crystal; symmetry; case; functional; theoretical energy gap [eV]; experiment
Ba2LiAuAs2; P-6m2; -; PBEsol; 0.00; -
CsInZrF6; C2; -; HSE06; 4.82; -
Cl₆LiRb₂Y; Fm-3m; -; DD-RSH-CAM; 8.47; -
NiAuSn; I4/mmm; -1.5% uniaxial strain along [100]; HISS+SOC; 0.00; -
rhombohedral MoS₂; -; +2.4% shear strain between [1-100] and [0001]; PBEsol+DMFT; 1.03; -
AgBSe₂; I-42d; -; DD-r2SCANH; 2.84; -
N; C2/c; +2% uniaxial strain along [001]; vdW-DF-cx; 7.26; N2 (Pa-3): optical gap 8.5 eV (film, 6 K, VUV absorption)
FeGeRuTi; F-43m; -1.5% uniaxial strain along [001]; r²SCAN; 0.30; -
O₂SnSr; Pmmn; -; PBEsol+D3; 1.20; -
AlAsGaSb; P3m1; -; TPSSh; 0.95; -
Mg4TaNbN6; C2; -; mBEEF; 1.35; -
Mg2OS; Cm; -; r2SCAN+D3(BJ)-ATM; 2.93; -
Ag₂CuPt; Cmmm; -; HISS; 0.00; -
CsCl-type RuSi; Pm-3m; -1.2% uniaxial strain along [111]; PBEsol; 0.00; unstrained RuSi (P213): band gap 0.31 eV (activated resistivity)
C₅Mo₂NbW₂; P3m1; -; LDA; 0.00; -
HgZn3S2Se2; Cmm2; -; PBEsol; 0.79; -